* Ca4Bi2O [I4/mmm]: r²SCAN+rVV10 atomic volume 26.1 Å3/atom
* orthorhombic C [Immm]: r²SCAN+rVV10 G-modulus 36 GPa, Young's modulus E 86 GPa [experiment: C (Fd-3m): shear modulus 535.7 GPa (295 K, Voigt-Reuss-Hill average of measured elastic constants); C (diamond, Fd-3m): Young's modulus 1000 GPa (298 K)]
* calcite-type InBO$_3$: PBEsol, with HSE06's band energies acoustic phonon contribution to electron resistivity (to the nearest 5%) 0.00 %, τ$_m$ (electrons) 19 fs, electron mobility along the highest-mobility axis (full matrix elements) 82 cm²/Vs, thermopower magnitude at an electron density of 10¹⁸ cm⁻³ from the same model 350 uV/K, electron density-of-states effective mass (HSE06) 0.46 m0, p-type Seebeck coefficient magnitude predicted by that model for 10¹⁸ carriers/cm³ 670 uV/K
* triclinic Cu$_2$ZnSiSe$_2$S$_2$ [P1]: r2SCAN meta-GGA atomic volume 19.4 Å3/atom
* orthorhombic MgZn$_2$S$_3$ [Cmc2$_1$]: ensemble Monte Carlo (on r²SCAN's valleys corrected by HSE06) average electron transit velocity for the first 50 nm traveled in a 100 kV/cm field 1.79 10⁷ cm/s, electron drift velocity at 100 kV/cm 1.82 10⁷ cm/s
* rhombohedral ZnAl$_{10}$O$_{16}$ [R3m]: r²SCAN0 atomic volume 9.1 Å3/atom
* monoclinic SrGa$_4$O$_7$ [C2/c]: r²SCAN0 (remark: without LO-TO splitting) maximum zone-center phonon frequency (no LO-TO splitting) 864 cm-1
* orthorhombic Sc$_3$ZrN$_4$ [Cmmm]: r2SCAN meta-GGA ρ$_{el}$-ph (T = 300 K, lowest-resistivity direction) 11.14 micro-ohm cm
* tetragonal Cd$_5$TeS$_4$ [I$\bar{4}$m2]: r²SCAN+rVV10 formation enthalpy -0.71 eV per atom
* La2Ce2O7 [Fd-3m]: the Bethe-Salpeter equation for an X-ray absorption spectrum (on r²SCAN's bands) (remark: at one of O's 2 sites) BSE absorption cross-section at the first O K-edge peak 1.54 Mb
* rhombohedral Bi$_2$SnTe$_4$ [R$\bar{3}$m]: r²SCAN+rVV10 atomic volume 34.0 Å3/atom
* Ni2CrSe4 [C2/m]: r2SCAN meta-GGA atomic volume 18.0 Å3/atom
* C-type GaP$_3$O$_9$(11$\bar{1}$) surface [Cc]: r2SCAN meta-GGA γ$_{surf}$ 1.11 J m⁻²
* rhombohedral Sr$_2$PtGa [R3m]: rev-vdW-DF2 formation enthalpy -0.68 eV per atom
* ilmenite-type TiSnO3 [R-3]: perturbation theory (r²SCAN+U) ε$_∞$ used in AMSET 5.6
* tetragonal MgBeTe$_2$ [I$\bar{4}$2d]: r2SCAN meta-GGA lattice contribution to the thermal conductivity along a at 300 K (Boltzmann transport, r2SCAN functional) 16.69 W m-1 K-1, lattice thermal conductivity along the b axis at 300 K (BTE, r2SCAN) 16.69 W m-1 K-1, c-axis κ$_{lat}$ at 300 K from first-principles Boltzmann transport (r²SCAN) 14.56 W m-1 K-1, r2SCAN BTE mean free path Λ$_{50}$ at 50% thermal conductivity accumulation at 300 K 97.8 nm, Tr(κ$_L$)/3 of the isotopically pure material at 300 K (BTE, r2SCAN functional) 18.42 W m-1 K-1, four-phonon scattering fraction for heat-carrying modes at 300 K from the Boltzmann transport equation with r2SCAN 13.8 %
* hexagonal Gd$_6$RuBi$_2$ [P$\bar{6}$2m]: r2SCAN meta-GGA total magnetic moment per atom 5.31 Bohr magnetons per atom
* orthorhombic Mg$_5$Ga$_2$ [Ibam], wavelength: 633, thickness: 10: r2SCAN meta-GGA CIELAB yellow-blue coordinate b* -1, chroma in the L*a*b* color space 1, solar absorptance α$_s$ (flat surface) 29 %, T$_{vis}$ (daylight, 10 nm thick film) 10 %, spectral width of the hyperbolic region 0.00 eV, ΔR between polarizations at 633 nm 3 points
* Ca2YbO3 [P-3m1]: r2SCAN meta-GGA total magnetic moment per atom 0.00 Bohr magnetons per atom
* triclinic MgFeVMo$_3$O$_{14}$ [P1]: r²SCAN+U largest site-resolved magnetic moment 3.98 μB, volume magnetization μ$_{0M}$ 0.00 T, energy of the lowest non-ferromagnetic order relative to the ferromagnetic state -4 meV per magnetic atom
* monoclinic Ge$_2$SiAs$_3$ [C2/m]: ensemble Monte Carlo (on r²SCAN's valleys corrected by HSE06) (remark: with couplings borrowed from higher states) (v$_{peak}$ − v$_d$(2E_peak))/v$_{peak}$ for electrons 8 %, peak drift velocity v$_p$ of electrons 0.51 10⁷ cm/s, electric field to reach 90% of the maximum electron drift velocity 28 kV/cm, Monte Carlo electron mobility along the field 300 cm²/Vs, electron ⟨E⟩ at 100 kV/cm 0.199 eV, average electron transit velocity for the first 50 nm traveled in a 100 kV/cm field 0.63 10⁷ cm/s
* rhombohedral GaAl$_3$O$_6$ [R3]: r²SCAN+U largest squared coupling factor of the longitudinal thickness mode 0.2 %, maximum longitudinal piezoelectric coefficient d$_{33}$ 0.8 pC/N, largest e$_{33}$ over all crystal orientations 0.31 C/m2, largest thin-film transverse piezoelectric coefficient e31,f 0.24 C/m2, maximum longitudinal piezoelectric voltage coefficient 8.5 mV m/N, maximum energy harvesting figure of merit e$_{31}$,f²/ε 0.6 GPa
* monoclinic Zn$_3$Se$_2$S [Cc]: r2SCAN meta-GGA lattice contribution to the thermal conductivity along a at 300 K (Boltzmann transport, r2SCAN functional) 15.48 W m-1 K-1, lattice thermal conductivity along the b axis at 300 K (BTE, r2SCAN) 13.82 W m-1 K-1, c-axis κ$_{lat}$ at 300 K from first-principles Boltzmann transport (r²SCAN) 15.19 W m-1 K-1, r2SCAN BTE mean free path Λ$_{50}$ at 50% thermal conductivity accumulation at 300 K 224.9 nm, Tr(κ$_L$)/3 of the isotopically pure material at 300 K (BTE, r2SCAN functional) 15.26 W m-1 K-1, four-phonon scattering fraction for heat-carrying modes at 300 K from the Boltzmann transport equation with r2SCAN 12.9 %
* tetragonal Ag$_2$HgGeTe$_4$ [I$\bar{4}$]: HSE06 hybrid DFT BTE-calculated a-axis lattice thermal conductivity κ$_L$ at T = 300 K at the HSE06 level 0.80 W m-1 K-1, κ$_{lat}$ along the b axis at 300 K from the phonon Boltzmann equation in HSE06 0.80 W m-1 K-1, lattice part of the thermal conductivity parallel to c at 300 K (Boltzmann transport theory, HSE06 hybrid DFT) 0.77 W m-1 K-1, Λ$_{50}$ at 300 K (phonon BTE, HSE06) 55.4 nm, isotopically pure mean κ$_L$ at 300 K (HSE06, BTE) 0.79 W m-1 K-1, fraction of the scattering of heat-carrying phonons arising from four-phonon (4ph) processes in an HSE06 Boltzmann transport calculation at 300 K 27.0 %